Computed values

orthorhombic K2CdO2 (space group Pbcn)
functional: HSE
a: 10.04 angstrom
lattice constant b: 6.207 angstrom
cell parameter along the c axis: 6.191 angstrom
D_calc: 3.833 g/cc
average distance from each atom to its closest neighbor: 2.372 angstrom
minimum distance between any two atoms: 2.184 angstrom
measured: a = 10.089, b = 6.186, c = 6.152 Å (diffraction, on the paper's own axes)

monoclinic K2NaInI4 (space group P2/m), Br incorporated on the I sublattice (Br_I) (next to 1 In, 3 K and 2 Na), 4.17% Br substitution
functional: HSE
a: 8.494 angstrom
lattice constant b: 4.920 angstrom
cell parameter along the c axis: 8.569 angstrom
average distance from the impurity site to the 6 nearest atoms: 3.353 angstrom
ΔV_atom/V_atom: -0.645 %

tetragonal BaAg4As2 (space group P42/mnm), Se incorporated on the As sublattice (Se_As), site fraction 1/8
functional: r²SCAN
a: 8.325 angstrom
cell parameter along the c axis: 4.383 angstrom
average distance from the impurity site to the 6 nearest atoms: 2.889 angstrom
ΔV_atom/V_atom: 0.736 %

Mg3Si2 (space group P4/mbm), Al substituting for Si, 1 in 16
functional: r²SCAN
a: 6.919 angstrom
cell parameter along the c axis: 4.006 angstrom
average distance from the dopant site to its nearest neighbor: 2.390 angstrom
ΔV_atom/V_atom: 0.771 %

Ag2SiTe3 (space group Cc)
functional: r²SCAN
a: 7.523 angstrom
lattice constant b: 13.53 angstrom
cell parameter along the c axis: 7.471 angstrom
D_calc: 5.707 g/cc
average distance from each atom to its closest neighbor: 2.599 angstrom
∠(a, c) of the conventional cell: 106.5 degrees

tetragonal Ba4CaZn (space group P4/mmm)
functional: r²SCAN
a: 4.195 angstrom
cell parameter along the c axis: 17.33 angstrom
D_calc: 3.563 g/cc
average distance from each atom to its closest neighbor: 3.857 angstrom
minimum distance between any two atoms: 3.518 angstrom

trigonal ordered Cd0.125Zn0.875S0.625Se0.375 (space group P3m1), N incorporated on the S sublattice (N_S) (site 2 of 5), site fraction 1/15
functional: r²SCAN
a: 3.879 angstrom
cell parameter along the c axis: 25.72 angstrom
average distance from the impurity site to the 4 nearest atoms: 2.027 angstrom
ΔV_atom/V_atom: -2.197 %

monoclinic Ag2SeO3 (space group P21/c)
functional: GGA-PBEsol
a: 4.785 angstrom
lattice constant b: 9.675 angstrom
cell parameter along the c axis: 7.311 angstrom
∠(a, c) of the conventional cell: 92.08 degrees
measured: a = 4.854, b = 10.332, c = 6.956 Å (diffraction, on the paper's own axes)

orthorhombic BaSe3 (space group Cmcm)
functional: r²SCAN
a: 8.446 angstrom
lattice constant b: 10.81 angstrom
cell parameter along the c axis: 6.010 angstrom

L12 TiAl3 (space group Pm-3m), W substituting for Ti, 12.5% W
functional: r²SCAN
a: 3.949 angstrom
average distance from the impurity site to the 12 nearest atoms: 2.785 angstrom
ΔV_atom/V_atom: -0.516 %

hexagonal UPdIn (space group P-62m)
functional: GGA-PBEsol
a: 7.163 angstrom
cell parameter along the c axis: 4.223 angstrom
D_calc: 12.19 g/cc
average distance from each atom to its closest neighbor: 2.835 angstrom
minimum distance between any two atoms: 2.747 angstrom
measured: a = 7.414 Å (Fe2P type)

orthorhombic Au6CuAl2 (space group Fmmm), Pb incorporated on the Al sublattice (Pb_Al), site fraction 1/6
functional: r²SCAN
a: 4.250 angstrom
lattice constant b: 11.25 angstrom
cell parameter along the c axis: 12.64 angstrom
average distance from the impurity site to the 12 nearest atoms: 2.952 angstrom
ΔV_atom/V_atom: 3.823 %

rhombohedral Hf2V3Fe (space group R-3m)
functional: r²SCAN
a: 5.168 angstrom
cell parameter along the c axis: 11.98 angstrom

orthorhombic AgNCO (space group Cmcm), Ti incorporated on the Ag sublattice (Ti_Ag), 8.33% Ti substitution
functional: r²SCAN+D3(BJ)
a: 3.457 angstrom
lattice constant b: 10.69 angstrom
cell parameter along the c axis: 6.125 angstrom
average distance from the impurity site to the 2 nearest atoms: 2.150 angstrom
ΔV_atom/V_atom: -3.809 %

tetragonal SrMg6Ag2 (space group P4/mmm), Y incorporated on the Sr sublattice (Y_Sr), site fraction 1/4
functional: r²SCAN
remark: doubtful: the k-mesh, or the interpolation on it, may be too coarse
a: 4.407 angstrom
cell parameter along the c axis: 10.82 angstrom

monoclinic CrWN2 (space group Cm), Nb incorporated on the W sublattice (Nb_W), site fraction 1/8
functional: GGA-PBEsol
a: 4.919 angstrom
lattice constant b: 2.886 angstrom
cell parameter along the c axis: 5.496 angstrom
average distance from the impurity site to the 6 nearest atoms: 2.161 angstrom
ΔV_atom/V_atom: 0.307 %